vdW-DF-C09 gives cubic sodium tantalum oxide (strained +1.5% in shear between [110] and [001]) a calculated direct gap E_g,dir of 2.935 eV. Experimentally, unstrained NaTaO3 (orthorhombic perovskite, Pnma) has a band gap of 4.0 eV.

DFT (PBE) predicts that orthorhombic YCoSi [Pnma, No. 62] has a maximum site-projected spin moment of 0.000 Bohr magnetons.

DFT (PBEsol) gives monoclinic ordered RbCuCl1.5Br1.5 [Cm, No. 8] a DOS within ~0.2 eV of E_F of 0.663 states/eV per atom.

DFT (PBEsol) gives monoclinic TiV2NbO8 [Pm, No. 6] ((010)-plane biaxial strain: -1%) a cell volume per atom of 16.6 Å^3/atom.

DFT (PBEsol) gives monoclinic NbTi3O8 [C2/m, No. 12] a ΔH_f of -3.02 eV/atom.

DFT (PBE) gives CoFe2Ni [P4mm] a c-axis unscreened plasma energy of 5.528 eV, a mean ρ_0 × λ over crystal directions of 7.182 10⁻¹⁶ Ω m², a bulk resistivity × MFP, basal plane of 6.814 10⁻¹⁶ Ω m² and a ρλ figure of merit for c-axis transport of 8.054 10⁻¹⁶ Ω m².

DFT (PBEsol) gives LiBeP [P4/nmm] (+1% biaxial strain in the (001) plane) a strain energy E_s of 1.325 meV atom⁻¹ and an average in-plane stress (σ_xx + σ_yy)/2 (tensile > 0) of 1.677 GPa.

DFT (PBE) predicts that trigonal Ga2AlP2As [P3m1, No. 156] (remark: doubtful) has a relative permittivity ε_r (electronic contribution, averaged over directions) of 10.67.

DFT-LDA predicts that a sheet of TaVMo2Se8 (remark: doubtful) has a work function Φ of 5.71 eV.

GFN1-xTB (tight binding) predicts that ZrMo3S8 [Pmm2] (-2.4% biaxial strain in the (010) plane) (remark: doubtful: it relaxed to a cell whose proportions differ from the given one's by over 8%) has a DOS within ~0.4 eV of E_F of 0.308 states/eV per atom, a strain energy E_s of 12.12 meV atom⁻¹ and an average in-plane stress (σ_xx + σ_yy)/2 (tensile > 0) of -4.508 GPa.

DFT (PBEsol) predicts that rhombohedral Pb3CdSSe3 [R3m, No. 160] (+2% (0001) biaxial strain, out-of-plane dimension fixed) has a m_h* (harmonic average over directions) of 0.217 m0, a strain energy E_s of 7.968 meV atom⁻¹ and an average in-plane stress (σ_xx + σ_yy)/2 (tensile > 0) of 2.438 GPa.

HSEsol predicts that orthorhombic YSc2InN4 [Pmm2, No. 25] ((001)-plane biaxial strain: +0.8%) has a calculated E_g of 1.76 eV.

CHGNet 0.3.0 (machine-learned potential) gives TiV4Mo [F-43m] (-1.6% uniaxial strain along [001]) a cell volume per atom of 14.4 Å^3/atom.

DFT (PBEsol) predicts that NaI [Fm-3m] has a static relative permittivity of 7.3. Measurements on it find a static permittivity of 7.28 (NaCl type).

GW (G0W0 from LDA) gives tetragonal zinc(II) selenide [P4/nmm, No. 129] a calculated E_g of 2.49 eV. Experiment gives ZnSe (phase not stated) a band gap of 2.78 eV (105 K, E0 gap, from fit to two-LO-phonon resonance, agrees with luminescence, resonance Raman scattering).

DFT (PBEsol) predicts that L12 PdCu3 [Pm-3m] (remark: doubtful) has a mean magnitude of the group velocity on the Fermi surface of 6.923 10⁵ m/s.

GW (G0W0 from PBE) gives trigonal CsAu3Se2 [P-3m1, No. 164] ((10-10)-plane biaxial strain: -1.5%) a calculated E_g of 1.90 eV.

DFT (PBEsol) predicts that a freestanding sheet of vanadium(III) oxide bromide (biaxial in-plane strain ε = +1.5%) has a net magnetic moment μ of 0.67 μB/atom.

DFT (PBE) gives rhombohedral ordered Zr0.5Ti0.5N [R-3m, No. 166] a cell volume per atom of 11.0 Å^3/atom.

DFT (PBEsol) gives rhombohedral InScZnO4 [R3m, No. 160] ((11-20)-plane biaxial strain: +1.6%) a unit-cell parameter a of 3.429 Å, a c lattice constant of 26.85 Å, a density of 5.355 g/cm3, a mean nearest-neighbour distance of 2.039 Å, a distance from oxygen to the closest atom in its first coordination shell of 1.962 Å and a maximum distance from O to its first-shell neighbors of 2.270 Å.

r2SCAN meta-GGA predicts that orthorhombic LaHfNO2 [I212121, No. 24] has a cell volume per atom of 13.9 Å^3/atom.

DFT (PBE) predicts that cubic Ti4Fe6CoGe6 [Im-3m, No. 229] has a unit-cell parameter a of 7.688 Å.

DFT (PBEsol) gives MgZnO2 [P4/mmm] (+3% uniaxial strain along [110]) a unit-cell parameter a of 3.036 Å, a c lattice constant of 4.204 Å, a density of 5.218 g/cm3, a mean nearest-neighbour distance of 2.102 Å, a distance from zinc to the closest atom in its first coordination shell of 2.102 Å and a maximum distance from Zn to its first-shell neighbors of 2.188 Å.

HSE06 hybrid DFT predicts that TiO2(B) [C2/m] has a calculated E_g of 4.30 eV. In experiments on TiO2 (C2/m), the band gap is 3.0 eV (TiO2 (B), n-type).

DFT-LDA predicts that rhombohedral Ge3Si11 [R3m, No. 160] (remark: doubtful: the gap is so narrow that the bands may be inverted) has a m_h* (harmonic average over directions) of 0.189 m0.

DFT (PBEsol) gives a sheet of HfZrS4 (+2.4% uniaxial strain along a shortest lattice vector) an electron effective mass m* of 0.40 m0.

DFT (PBE) gives orthorhombic Al3As2Sb [Imm2, No. 44] (remark: without LO-TO splitting) a maximum zone-center phonon frequency (no LO-TO splitting) of 341 1/cm.

DFT (PBEsol) gives trigonal Mg2Cd4S3Se3 [P3m1, No. 156] (at 8 gigapascals) an electron effective mass m* of 0.15 m0.

DFT (PBEsol) gives Mg3Sb2 [P-3m1] (-1.6% uniaxial strain along [0001]) a lowest q = 0 optical phonon frequency ν_opt (minus sign if imaginary) of 75.43 1/cm.

DFT (PBE) gives zinc-blende silver(I) chloride an extraordinary minus ordinary refractive index of 0.000.

PBE0@PBE predicts that clinopyroxene MgGeO3 [C2/c] has a calculated direct gap E_g,dir of 5.412 eV. Experiment gives MgGeO3 (Pbca) an optical gap of 5.68 eV (polycrystal, 295 K, diffuse reflectance).

DFT (PBEsol) predicts that trigonal Cu2ZrP2 [P-3m1, No. 164] has a cell volume per atom of 15.0 Å^3/atom.